DFT results

crystal, symmetry, case, measured, theory, result
trigonal FeCo3Al2, No. 164, (10-13) face, -, DFT-r2SCAN, γ_surf 2.55 J/m^2
cubic LiTiCoSi, No. 216, -, -, DFT-r2SCAN, net spin moment 0.00 μ_B/atom
tetragonal Al2SiTe, No. 122, -, -, "an optimally tuned hybrid (PBE-based, with a spin-orbit correction)", "offset of the lowest direct gap above the band gap, calculated with the optimally tuned hybrid 0.00 eV"
tetragonal Ti4Os3Be, No. 123, (110) face, -, DFT-r2SCAN, E_vac − EF 4.70 eV
monoclinic LaBi3S6, No. 11, -, -, r2SCAN+rVV10, formation energy per atom -0.96 eV/atom
trigonal Mg3P2, No. 164, -, Mg3P2 (Pn-3m): volume = 20.75 Å³/atom (diffraction), DFT-r2SCAN, V/N 19.4 Å³/atom
tetragonal Sc2CoIn, No. 123, -, -, DFT-r2SCAN, mass density 5.73 g cm⁻³; E_hull (compound itself excluded from the hull) -9 meV/atom; E_coh 4.26 eV/atom; D(EF) 0.44 per eV per atom
tetragonal FePd6Au, No. 123, (113) face, -, DFT-r2SCAN, E_vac − EF 4.96 eV